DFT results

Q: What does r²SCAN+U give for Cr3O5 (C2/m)?
A: The largest site-resolved magnetic moment is 2.22 Bohr magnetons, the magnetic polarization J is 0.00 T, the absolute value of the spin polarization at EF is 0.0 % and the energy gain of the FM state over the most stable alternative spin configuration is -23 meV per magnetic atom.

Q: What does r2SCAN give for Ba2O(O2) (P4/mmm)?
A: The net spin moment is 0.00 μ_B/atom.

Task: estimate the r2SCAN result for Sr₇NiSn (I4/mmm, No. 139).
Answer: formation energy -0.07 eV/atom

Q: What does PBEsol, harmonic give for LiNdPb6 (Fm-3m) (element: Li)?
A: The PBEsol frequency of the lowest zone-center optical mode (imaginary given as negative) is 30 cm-1, the highest zone-centre vibrational frequency in PBEsol neglecting LO–TO splitting is 140 cm-1, the PBEsol frequency of the softest cell-doubling mode (negative values denote imaginary modes) is 25 cm-1, the GGA-PBEsol frequency of the leading phonon instability (negative, 0 if absent) is 0 cm-1, the highest phonon frequency calculated with PBEsol is 140 cm-1 and the average phonon wavenumber in GGA-PBEsol is 71 cm-1.

Task: estimate the r²SCAN+rVV10 result for PbSe (lead(II) selenide) (I4/m, No. 87).
Answer: net spin moment 0.00 μ_B/atom

Q: What does r²SCAN+rVV10 give for Tl₂MnSe₂ (C2/m, No. 12)?
A: The mean atomic volume is 28.0 Å³ per atom.

Task: estimate the r2SCAN result for LiGeIrO₄ (Imma, No. 74).
Answer: density ρ 7.42 g/cm³, signed distance to the hull of all other phases (positive above) 50 meV atom⁻¹ and cohesion energy 4.98 eV/atom

Task: estimate the HSE06 result for Pb2CdF6 (P-62m).
Answer: net spin moment 0.00 μ_B/atom

Task: estimate the r2SCAN result for kesterite copper magnesium tin sulfide.
Answer: net spin moment 0.00 μ_B/atom

Q: What does r²SCAN+rVV10 give for Ac3SbO3F3 (R3m)?
A: The density ρ is 7.73 g/cm³, the signed distance to the hull of all other phases (positive above) is 40 meV atom⁻¹ and the cohesion energy is 6.27 eV/atom.

Task: estimate the r2SCAN result for KIrB (P6₃/mmc, No. 194).
Answer: formation energy -0.10 eV/atom

Q: What does r2SCAN give for LiCoGe (Pnma)?
A: The mean atomic volume is 13.7 Å³ per atom.

Task: estimate the PBEsol result for PbWO4 (I41/amd) (compare: structure).
Answer: GGA-PBEsol atomic volume 17.15 Å³ per atom and E_f (PBEsol) -1.896 eV/atom
In the lab, PbWO4 (I41/a) shows a volume of 15.28 Å³/atom (diffraction). In the lab, PbWO4 (stolzite, I41/a) shows a formation enthalpy of -268.1 kcal/mol, or -1.938 eV/atom.

Q: What does HSEsol give for ZnSiP₂ (zinc silicon diphosphide) (P4̄m2, No. 115)?
A: The net spin moment is 0.00 μ_B/atom.

Task: estimate the PBE result for Ta₂BAs (P6₃/mmc, No. 194).
Answer: density ρ 12.50 g/cm³, signed distance to the hull of all other phases (positive above) -5 meV atom⁻¹, cohesion energy 7.06 eV/atom and Fermi-level density of states 0.22 per eV per atom

Task: estimate the PBE result for proustite silver orthothioarsenite.
Answer: mean atomic volume 22.8 Å³ per atom
In the lab, it shows a volume of 20.85 Å³/atom (63 K, diffraction).

Q: What does r²SCAN+U give for Cs₂FeVF₆ (C2, No. 5)?
A: The formation energy is -2.87 eV/atom.

Task: estimate the r²SCAN+rVV10 result for CsCd3AuTe4 (C222).
Answer: formation energy -0.61 eV/atom

Task: estimate the r2SCAN result for Ti6P2N (C2/m).
Answer: formation energy -1.25 eV/atom

Task: estimate the r2SCAN result for ZrTa₂Ni₉ (I4/mmm, No. 139).
Answer: formation energy -0.35 eV/atom

Q: What does r²SCAN+U give for RbFeIO₆ (C2, No. 5)?
A: The density ρ is 4.19 g/cm³ and the signed distance to the hull of all other phases (positive above) is 52 meV atom⁻¹.

Q: What does PBE give for TaNbO5 (P-6m2)?
A: The density ρ is 3.97 g/cm³, the signed distance to the hull of all other phases (positive above) is 74 meV atom⁻¹ and the cohesion energy is 7.07 eV/atom.

Q: What does r2SCAN give for Cs2Zn3N2S (R-3m)?
A: The mean atomic volume is 23.2 Å³ per atom.

Q: What does PBE give for V2BeB6 (P6/mmm)?
A: The mean atomic volume is 7.7 Å³ per atom.

Q: What does a learned potential, which relaxed it where DFT didn't give for GdO₃H₄Cl (P2₁/m, No. 11)?
A: The MLIP-relaxed volume is 10.88 Å³ per atom, the E_form (relaxed and evaluated with an ML potential) is -1.902 eV/atom and the energy above hull (E_hull) from relaxation with only a machine learning interatomic potential is 28 meV atom⁻¹.

Task: estimate the PBE result for Li₂MgSb (Fm3̄m, No. 225).
Answer: mean atomic volume 19.6 Å³ per atom

Q: What does r2SCAN give for Mg₂InSbTe₂ (P3m1, No. 156)?
A: The net spin moment is 0.00 μ_B/atom.

Task: estimate the PBEsol result for Rb₃Lu₃Te₂S₄ (P3̄m1, No. 164).
Answer: constant-volume pressure rise per kelvin at 300 K from DFT-PBEsol 1.92 MPa/K

Q: What does r²SCAN+U give for CuCrF₆ (P3̄1c, No. 163)?
A: The formation energy is -2.37 eV/atom.

Task: estimate the r2SCAN result for full-Heusler YPd₂Bi.
Answer: density ρ 10.36 g/cm³, signed distance to the hull of all other phases (positive above) 107 meV atom⁻¹, cohesion energy 4.41 eV/atom and Fermi-level density of states 0.27 per eV per atom

Task: estimate the r²SCAN+U fit to orders, Monte Carlo result for rhodochrosite (manganese(II) carbonate) (transition: Néel).
Answer: Néel temperature TN from a fit to the energies of magnetic orderings 27 K
When it is measured, the Néel temperature is 31.5 K (rhodochrosite).

Task: estimate the HSEsol result for BaPbHfO₄ (Pnma, No. 62).
Answer: calculated lowest direct bandgap 3.94 eV, calculated electronic band gap Eg with SOC included 3.40 eV, density ρ 8.79 g/cm³ and signed distance to the hull of all other phases (positive above) 127 meV atom⁻¹